Computed values

According to rVV10, trigonal Hf₂ZrS₂Se₄ in P3m1, #156 has a computed E_gap of 0.4 eV.
According to DFT (r2SCAN), trigonal silver aluminum sulfide in P3m1, #156 (-0.5% equibiaxial strain in (101̄0)) has a computed E_gap of 2.4 eV. Experimentally, unstrained AgAlS2 (I-42d) has a band gap of 3.13 eV (single crystal, room-temperature gap).
According to DFT-LDA, In4GaSb5 in I-4 has a computed E_gap of 0.0 eV. In the lab, Ga0.2In0.8Sb (alloy, F-43m) shows a band gap of 0.23 eV (polycrystal, 300 K, electrical and optical).
At the hybrid DFT (HSE06) level, tetragonal PbGeTe₄ in I422, #97 (under biaxial strain of +1% in the (001) plane, other dimensions fixed) shows a computed E_gap of 0.0 eV.